Within DFT (PBEsol), intermetallic Ir10NiPt in I4/mmm, #139 is found to have a density of states within about 0.4 eV of the Fermi energy of 1.079 states/eV per atom, a G_Hill of 206.0 GPa, a Young's modulus (Voigt–Reuss–Hill average) of 519.1 GPa, a maximum phonon frequency at Γ (simulation cell) of 201.7 cm^-1, an alloy formation enthalpy from the P4/mmm parent compounds Ir5Pt and Ir5Ni of -0.864 meV/atom and a Poisson's ratio νH in the Hill approximation of 0.260.
Within HSE06 hybrid DFT, Be2SSe in P-4m2 (+1.6% uniaxial strain along [110]) is found to have a theoretical minimum direct energy gap of 3.592 eV.
Within HSE06 hybrid DFT, intermetallic WVMoCr in P4mm, #99 is found to have a theoretical energy band gap of 0.00 eV.
the silver aluminum telluride AgAlTe2 in I-42d, #122 (-0.8% uniaxial strain along [110]) was studied in HSE06 hybrid DFT, where its theoretical minimum direct energy gap equals 2.066 eV. In the lab, unstrained AgAlTe2 (chalcopyrite, I-42d) shows a band gap of 2.27 eV (direct).
HgCd4SeTe4 in R3m was studied in PET-OMAD-S+D3(BJ) (machine-learned potential), where its elastic stiffness c44 equals 10.20 GPa, its Poisson's ratio νH in the Hill approximation equals 0.383, its vL (polycrystal) equals 3.122 km/s, its aggregate shear-wave velocity VS equals 1.359 km/s and its Debye temperature derived from elastic moduli equals 144.1 K.
intermetallic TiNbMoAl in P4mm, #99 (+3.6% shear strain between [001] and [110]) was studied in HSE06 hybrid DFT, where its density of states within about 0.2 eV of the Fermi energy equals 0.309 states/eV per atom, its mean Fermi speed equals 3.192 10⁵ m/s, its elastic strain energy equals 5.421 meV/atom and its tangential stress equals 2.779 GPa.
L21 NbRu2Al (+1% biaxial strain in the (001) plane) was studied in PET-OMat-S (machine-learned potential), where its mean atomic volume equals 15.1 Å³ per atom. Experiment gives unstrained NbRu2Al (Fm-3m) a volume of 14.43 Å³/atom (diffraction).
intermetallic PdZn5 in P-62m, #189 was studied in DFT (PBEsol), where its incompressibility equals 120 GPa.
MgZn3SeTe3 in Pmm2, #25 was studied in DFT (PBEsol), where its theoretical energy band gap equals 1.29 eV.
Mg2ZnC3N6 in C2/m, #12 (at 8 GPa) was studied in r2SCAN meta-GGA, where its lowest ω_opt(Γ) (< 0 if imaginary) equals 149.4 cm^-1, its average ε∞ equals 3.722 and its long-wavelength index of refraction (isotropic average) equals 1.929.
Within DFT (PBEsol), Mg3HfTi2Ir3Ga3 in Imm2, #44 is found to have a mean atomic volume of 15.2 Å³ per atom.
intermetallic Nb2W5 in R-3m, #166 (+1% biaxial strain in the (0001) plane, other dimensions held) was studied in HSE06 hybrid DFT, where its density of states within about 0.2 eV of the Fermi energy equals 0.358 states/eV per atom and its elastic strain energy equals 6.496 meV/atom.